We ran r2SCAN on orthorhombic Ta<sub>2</sub>O<sub>5</sub> (space group Pmm2) (remark: doubtful: it includes the strain energy of another functional's geometry) and found that its E<sub>f</sub> is -3.05 eV/atom. In the lab, Ta2O5 (phase not stated) shows a formation enthalpy of -2090 kJ/mol (298 K). When monoclinic GaInPSb (space group Cm) is calculated with WC (remark: doubtful: it includes the strain energy of another functional's geometry), the E<sub>f</sub> is -0.15 eV/atom. When rhombohedral Hf<sub>3</sub>Na<sub>2</sub>Cl<sub>8</sub> (space group R-3m) is calculated with PBE, the E<sub>f</sub> is -1.43 eV/atom. When MnFe3Ge8 (space group C222) is calculated with PET-OMat-S (machine-learned potential), the E<sub>f</sub> is -0.06 eV/atom. We ran MACE-MPA-0 (machine-learned potential) on orthorhombic BiAgMg<sub>2</sub>O<sub>4</sub> (space group Pmc2<sub>1</sub>) and found that its E<sub>f</sub> is -1.61 eV/atom. When orthorhombic Sn<sub>2</sub>Hg<sub>2</sub>STe<sub>3</sub> (space group Pmmm) is calculated with PET-MAD-S 1.6 (machine-learned potential), the E<sub>f</sub> is -0.20 eV/atom. When Li2GaBC2 (space group P-6m2) is calculated with PBEsol (remark: doubtful), the E<sub>f</sub> is 0.27 eV/atom. When trigonal AlGaN<sub>2</sub> (space group P3m1) (P3m1 ordered phase, 17% dissimilar pairs) is calculated with PET-MAD-S 1.6 (machine-learned potential), the E<sub>f</sub> is -1.16 eV/atom. When tetragonal GaKF<sub>4</sub> (space group I-4m2) is calculated with LDA, the E<sub>f</sub> is -2.83 eV/atom. We ran PBE+U on orthorhombic MnScLi<sub>2</sub>F<sub>7</sub> (space group Imma) and found that its E<sub>f</sub> is -3.43 eV/atom. When trigonal SnMoTe<sub>4</sub> (space group P3m1) is calculated with SevenNet-0 (machine-learned potential) (remark: doubtful: it includes the strain energy of another functional's geometry), the E<sub>f</sub> is -0.16 eV/atom. We ran PBEsol on rock-salt ScP (space group Fm-3m) and found that its E<sub>f</sub> is -1.59 eV/atom. Measurements on it find a formation enthalpy of -343 kJ/mol, or -1.78 eV/atom (298 K, Knudsen effusion at 1767-2209 K). When orthorhombic WMo<sub>3</sub>Se<sub>8</sub> (space group Imm2) is calculated with r2SCAN+rVV10, the E<sub>f</sub> is -0.72 eV/atom. When tetragonal Zr<sub>3</sub>SrCa<sub>2</sub>O<sub>9</sub> (space group P4/mmm) is calculated with SevenNet-l3i5 (machine-learned potential), the E<sub>f</sub> is -3.10 eV/atom. We ran BLYP on monoclinic PbBa<sub>2</sub>GeF<sub>12</sub> (space group C2/m) and found that its E<sub>f</sub> is -2.94 eV/atom. When orthorhombic GaInSc<sub>2</sub>N<sub>4</sub> (space group Pmm2) is calculated with PBEsol, the E<sub>f</sub> is -0.99 eV/atom. When orthorhombic SnZnTa<sub>2</sub> (space group Pmmm) is calculated with PET-OMat-S (machine-learned potential), the E<sub>f</sub> is 0.14 eV/atom. We ran LDA on an isolated sheet of SbBiSeTe<sub>2</sub> and found that its E<sub>f</sub> is -0.17 eV/atom. We ran PBEsol on Sn2Si3Ge5 (space group R3m) and found that its E<sub>f</sub> is 0.08 eV/atom. We ran PBEsol on NbSi2C2Sn (space group P3m1) and found that its E<sub>f</sub> is 0.41 eV/atom. When CuMgO2 (space group P4mm) is calculated with LDA (remark: doubtful: it includes the strain energy of another functional's geometry), the E<sub>f</sub> is -1.43 eV/atom. We ran PBE on trigonal Hf<sub>2</sub>S<sub>3</sub>Se (space group P3m1) (remark: doubtful: it includes the strain energy of another functional's geometry) and found that its E<sub>f</sub> is -1.58 eV/atom. We ran rev-vdW-DF2 on trigonal GeYGa<sub>3</sub>Te<sub>7</sub> (space group P3m1) (remark: doubtful: it includes the strain energy of another functional's geometry) and found that its E<sub>f</sub> is -0.39 eV/atom. We ran PBE on Hg5Se2Te3 (space group Cm) (remark: doubtful: it includes the strain energy of another functional's geometry) and found that its E<sub>f</sub> is -0.21 eV/atom. We ran PBE on hexagonal NiCo<sub>2</sub>As<sub>3</sub> (space group P6<sub>3</sub>/mcm) and found that its E<sub>f</sub> is -0.27 eV/atom. When rhombohedral AlAgTe<sub>2</sub> (space group R-3m) is calculated with PBE, the E<sub>f</sub> is -0.21 eV/atom. We ran PBE on tetragonal AlAg<sub>2</sub>Zn<sub>2</sub>As (space group P4mm) (remark: doubtful: it includes the strain energy of another functional's geometry) and found that its E<sub>f</sub> is 0.10 eV/atom. When rhombohedral SbAlSe<sub>2</sub>Te (space group R3m) is calculated with r2SCAN (remark: doubtful: it includes the strain energy of another functional's geometry), the E<sub>f</sub> is -0.41 eV/atom. We ran PBE on rhombohedral MnLiO<sub>2</sub> (space group R3m) (remark: not the ground state) and found that its E<sub>f</sub> is -1.72 eV/atom. As measured, MnLiO2 (Pmmn) has a formation enthalpy of -839.4 kJ/mol, or -2.175 eV/atom (powder, 300 K). We ran r2SCAN on tetragonal ZnPbSiSe<sub>4</sub> (space group I-4) and found that its E<sub>f</sub> is -0.53 eV/atom. When LiInBiCl (space group P-6m2) is calculated with PBE, the E<sub>f</sub> is -0.35 eV/atom. When orthorhombic ZrHf<sub>2</sub>C<sub>3</sub> (space group Immm) is calculated with PBE (remark: doubtful: it includes the strain energy of another functional's geometry), the E<sub>f</sub> is -0.96 eV/atom.